DFT-r2SCAN gives Ti3Sn2O10 (titanium tin oxide) in P1, no. 1 a volume of 11.1 Å³/atom.
r²SCAN+rVV10 predicts that SrZn2As2 (strontium zinc arsenide) in P-3m1, no. 164 has a volume of 22.1 Å³/atom.
r²SCAN+rVV10 predicts that TlIn3S5 (thallium indium sulfide) in C2/m, no. 12 has a volume of 23.7 Å³/atom. In experiments on TlIn3S5 (C2/m), the volume is 23.56 Å³/atom (diffraction).
DFT-r2SCAN predicts that B2ErO6Sc in R-3, no. 148 has a volume of 10.7 Å³/atom.
DFT-r2SCAN predicts that the Y-Ag-Pb compound YAgPb in P-62m, no. 189 has a volume of 24.6 Å³/atom.
DFT-r2SCAN gives TaNb3V4O20 in Pm a volume of 16.5 Å³/atom.
DFT-r2SCAN predicts that the Dy-Rh-In compound Dy2Rh3In in P-3m1, no. 164 has a volume of 18.4 Å³/atom.
DFT-r2SCAN predicts that olivine-type LiO4ScSi has a volume of 10.7 Å³/atom. In the lab, it shows a volume of 10.70 Å³/atom (diffraction).
r²SCAN+rVV10 gives AlSnF5 in Immm a volume of 14.7 Å³/atom.
r²SCAN+rVV10 gives CN4Si2 in Aea2, no. 41 a volume of 13.1 Å³/atom.
r²SCAN+U predicts that Mn2Ge3O8 in P4332 has a volume of 11.3 Å³/atom.
DFT-r2SCAN predicts that Sr3Sc2O6 in I4/mmm has a volume of 15.0 Å³/atom.
DFT-r2SCAN predicts that BaTa2O6 (barium tantalum oxide) in Pbam, no. 55 has a volume of 13.9 Å³/atom.
r²SCAN+rVV10 predicts that alpha-Bi2Se3 has a volume of 29.2 Å³/atom. In the lab, it shows a volume of 28.38 Å³/atom (diffraction).
r²SCAN+rVV10 predicts that Sc3Si2 (scandium silicide) in P4/mbm, no. 127 has a volume of 19.3 Å³/atom.
r²SCAN+rVV10 gives RbScF4 (rubidium scandium fluoride) in Cmcm, no. 63 a volume of 17.4 Å³/atom.